[r²SCAN] tetragonal Be3 Ni9 Si4 in No. 123: formation energy per atom = -0.49 eV/atom
[r²SCAN] rhombohedral Bi1 Lu1 Mg2 O6 in No. 146: formation energy per atom = -2.45 eV/atom
[r²SCAN+rVV10] LiIn4Al3As6Te2 in P-4m2: formation energy per atom = -0.53 eV/atom
[r²SCAN+rVV10] monoclinic In2 N4 Sn1 Zn1 in No. 7: formation energy per atom = -0.15 eV/atom
[r²SCAN+rVV10] orthorhombic As1 Ca2 Cs2 Sb1 in No. 51: formation energy per atom = -1.05 eV/atom
[r²SCAN+rVV10] BaLa7As6TeS in Pmmm: formation energy per atom = -1.91 eV/atom
[r²SCAN] Ca2NiAu in Pmma: formation energy per atom = -0.43 eV/atom
[r²SCAN+rVV10] WTeS in Pnnm: formation energy per atom = -0.49 eV/atom
[r²SCAN] rhombohedral Lu1 Na1 O2 in No. 166: formation energy per atom = -3.06 eV/atom
[r²SCAN] hexagonal Mo1 N7 Ta6 in No. 189: formation energy per atom = -1.23 eV/atom
[r²SCAN] monoclinic As4 Fe5 Li1 in No. 12: formation energy per atom = -0.17 eV/atom
[r²SCAN] MgVOsIr in F-43m: formation energy per atom = -0.36 eV/atom
[vdW-DF-cx] rhombohedral Al2 Sc1 Se4 in No. 166: formation energy per atom = -1.05 eV/atom
[r²SCAN+rVV10] rhombohedral Ru1 Si1 Sr2 in No. 160: formation energy per atom = -0.34 eV/atom
[r²SCAN] Heusler ScCu2In in No. 225: formation energy per atom = -0.36 eV/atom
[r²SCAN] orthorhombic H1 La8 Pt8 in No. 35, without spin polarization: formation energy per atom = -1.21 eV/atom
[r²SCAN] Ti2Ta3Au2 in I4/mmm: formation energy per atom = -0.26 eV/atom
[r²SCAN+rVV10] monoclinic Al1 As1 O4 in No. 13: formation energy per atom = -2.22 eV/atom [measured: Al1 As1 O4 (P3121): formation enthalpy -1431.1 kJ/mol (298.15 K)]
[r²SCAN] monoclinic Al19 H1 Li9 Ni8 in No. 8, without spin polarization: formation energy per atom = -0.41 eV/atom
[r²SCAN] tetragonal Bi2 O4 Zn1 in No. 135: formation energy per atom = -1.34 eV/atom
[GGA-PBEsol] tetragonal Au2 Ba1 O2 in No. 141: formation energy per atom = -1.15 eV/atom
[HSE] monoclinic As2 O5 Ti1 in No. 4: formation energy per atom = -1.92 eV/atom
[r²SCAN] trigonal Ge1 S36 Ti19 in No. 164: formation energy per atom = -1.49 eV/atom
[r²SCAN+rVV10] triclinic As2 Ga1 In1 P2 Sn1 Zn1 in No. 1: formation energy per atom = -0.33 eV/atom
[HSEsol] tetragonal Ba4 Br2 H1 Lu3 O7 in No. 107: formation energy per atom = -2.96 eV/atom
[r²SCAN+rVV10] tetragonal Cs1 Ge1 In1 Pd2 in No. 129, without spin polarization: formation energy per atom = -0.40 eV/atom
[r²SCAN+rVV10] monoclinic MgCl2·2H2O in No. 12: formation energy per atom = -1.51 eV/atom [measured: formation enthalpy -1280 kJ/mol for MgH4(ClO)2 (298.15 K, solution calorimetry)]
[HSE] LaLuTiO5 in P21/c: formation energy per atom = -3.48 eV/atom
[r²SCAN] monoclinic Mg2 N5 Zr3 in No. 12: formation energy per atom = -1.68 eV/atom
[optB86b-vdW] LaBiOSe2 in P4/nmm: formation energy per atom = -1.81 eV/atom
[r²SCAN] cubic Bi1 Ga4 In12 P15 in No. 217: formation energy per atom = -0.37 eV/atom
[r²SCAN] ScAlO3 in R-3: formation energy per atom = -3.51 eV/atom